Calculated properties

Within PBE0@PBE, C substituting for N (next to 1 Ge and 2 Si) in GeSi5N8 in I-4 (1 in 16) (remark: doubtful) is found to have a computed maximum bandgap in the neighbourhood of the Fermi energy of 2.980 eV.

A Pb substitutional on In (site 3 of 3) in AlGaIn3P5 in R3m (11.1% Pb-doped) was studied in DFT-HSE06, where its computed maximum bandgap in the neighbourhood of the Fermi energy equals 1.050 eV and its computed HOMO-LUMO gap equals 0.000 eV.

W3MoS6Se2 in P3m1 was studied in PBE+D3(BJ), where its computed maximum bandgap in the neighbourhood of the Fermi energy equals 0.698 eV and its computed HOMO-LUMO gap equals 0.698 eV.

Within HSEsol, the neutral Se vacancy (site 1 of 2) in Mo2SSe2Te in P3m1 (24-atom host supercell) is found to have a computed maximum bandgap in the neighbourhood of the Fermi energy of 0.365 eV, a computed HOMO-LUMO gap of 0.365 eV, a total spin magnetic moment of the cell of 0.010 μB and a maximum atom-resolved spin moment of 0.008 μB.

Al3BN4 in P-42m ((001) biaxial strain, ε∥ = +2.4%) was studied in PBE+D4, where its computed maximum bandgap in the neighbourhood of the Fermi energy equals 3.089 eV and its computed HOMO-LUMO gap equals 3.089 eV.

Within HSE06@PBE, a neutral Br self-interstitial in Br2F8KNa in I422 (24-atom host supercell) is found to have a computed maximum bandgap in the neighbourhood of the Fermi energy of 2.160 eV, a computed HOMO-LUMO gap of 1.749 eV, a total spin magnetic moment of the cell of 1 μB and a maximum atom-resolved spin moment of 0.304 μB.

Within DFT-HSE06, AlAs2Ga in P3m1 is found to have a computed maximum bandgap in the neighbourhood of the Fermi energy of 1.761 eV and a computed HOMO-LUMO gap of 1.761 eV.

Within DFT-PBE, neutral H at an interstitial site in F4MgZn in Cmmm (biaxial ε∥ = -2% on (001) ≡ {001}_tet, 24 atoms/cell) is found to have a computed maximum bandgap in the neighbourhood of the Fermi energy of 1.956 eV and a computed HOMO-LUMO gap of 1.675 eV.

Within DFT-HSE06, the neutral Si vacancy (site 3 of 3) in HfO8Si3 in P2 (24-atom host supercell) is found to have a computed maximum bandgap in the neighbourhood of the Fermi energy of 4.282 eV, a computed HOMO-LUMO gap of 0.389 eV, a total spin magnetic moment of the cell of 4 μB and a maximum atom-resolved spin moment of 0.553 μB.

Within DFT-HSE06, Cs substituting for K in K2NaCl3 in P-3m1 (1 in 8) is found to have a computed maximum bandgap in the neighbourhood of the Fermi energy of 6.428 eV and a computed HOMO-LUMO gap of 6.428 eV.

Within DFT-HSE06, silicon carbide (SiC) in P3m1 is found to have a computed maximum bandgap in the neighbourhood of the Fermi energy of 2.670 eV and a computed HOMO-LUMO gap of 2.670 eV. Measurements on SiC (6H) find a band gap of 3.0 eV (approximate value).

Within WC, a neutral H interstitial in LiGaSiO4 in C2/m (28-atom cell) (remark: doubtful) is found to have a computed maximum bandgap in the neighbourhood of the Fermi energy of 3.458 eV.

Within DFT-HSE06, a Cu substitutional on Ni in O1-nickel dioxide (1-in-9 doping, with -0.5% equibiaxial strain parallel to (0001)) (remark: doubtful) is found to have a computed maximum bandgap in the neighbourhood of the Fermi energy of 1.004 eV.

Within DFT (LDA), a P substitutional on Se in SSeZn2 in P-4m2 (1-in-8 doping, with +2% equibiaxial strain parallel to (001)) is found to have a computed maximum bandgap in the neighbourhood of the Fermi energy of 1.572 eV and a computed HOMO-LUMO gap of 0.000 eV.

HZO (HfZrO4) in P-4m2 was studied in HSE06@PBE, where its computed maximum bandgap in the neighbourhood of the Fermi energy equals 6.304 eV and its computed HOMO-LUMO gap equals 6.304 eV.

Within DFT-HSE06, GeSi in I-4m2 ((001) biaxial strain, ε∥ = -0.8%) is found to have a computed maximum bandgap in the neighbourhood of the Fermi energy of 0.984 eV and a computed HOMO-LUMO gap of 0.984 eV. Measurements on Si0.5Ge0.5 (alloy, amorphous) find an optical gap of 1.43 eV (film, hydrogenated a-Si,Ge:H, about 50 at.% Ge, magnetron sputtered, Tauc plot).

InAl2P3 in Cm was studied in DFT-PBE, where its computed maximum bandgap in the neighbourhood of the Fermi energy equals 1.812 eV and its computed HOMO-LUMO gap equals 1.812 eV.

Al2As2LaRb in Pm was studied in HSE06@PBE, where its computed maximum bandgap in the neighbourhood of the Fermi energy equals 0.520 eV and its computed HOMO-LUMO gap equals 0.520 eV.

Zr substituting for In (site 1 of 2) in defect chalcopyrite HgIn2Te4 in I-4 (25% Zr) was studied in DFT-PBEsol, where its computed maximum bandgap in the neighbourhood of the Fermi energy equals 0.529 eV and its computed HOMO-LUMO gap equals 0.000 eV. In the lab, undoped HgIn2Te4 (I-4) shows a band gap of 0.86 eV.

Neutral Ga on the S site in a sheet of gallium(II) sulfide (GaS) (36-atom host supercell) was studied in DFT-PBE, where its computed maximum bandgap in the neighbourhood of the Fermi energy equals 0.884 eV and its computed HOMO-LUMO gap equals 0.000 eV.

Within mBJ, the neutral O vacancy in MgO2Zn in P-4m2 (32-atom host supercell) is found to have a computed maximum bandgap in the neighbourhood of the Fermi energy of 3.472 eV and a computed HOMO-LUMO gap of 3.472 eV. Experimentally, MgO2Zn (alloy, P63mc) has a band gap of 4.5 eV (film).

The neutral Si vacancy (site 2 of 2) in GeO8Si3 in Cmmm (24-atom host supercell) was studied in DFT-HSE06, where its computed maximum bandgap in the neighbourhood of the Fermi energy equals 4.689 eV, its computed HOMO-LUMO gap equals 0.000 eV, its total spin magnetic moment of the cell equals 3.998 μB and its maximum atom-resolved spin moment equals 0.620 μB.

Within HSE06@PBE, the neutral F vacancy in F2HfN2Zr in P-4m2 (24-atom host supercell) is found to have a computed maximum bandgap in the neighbourhood of the Fermi energy of 2.821 eV, a computed HOMO-LUMO gap of 1.065 eV, a total spin magnetic moment of the cell of 1 μB and a maximum atom-resolved spin moment of 0.090 μB.

A Sb substitutional on Sn in C5Si4Sn in I-4m2 (1-in-5 replacement) was studied in rev-vdW-DF2, where its computed maximum bandgap in the neighbourhood of the Fermi energy equals 1.195 eV and its computed HOMO-LUMO gap equals 0.000 eV.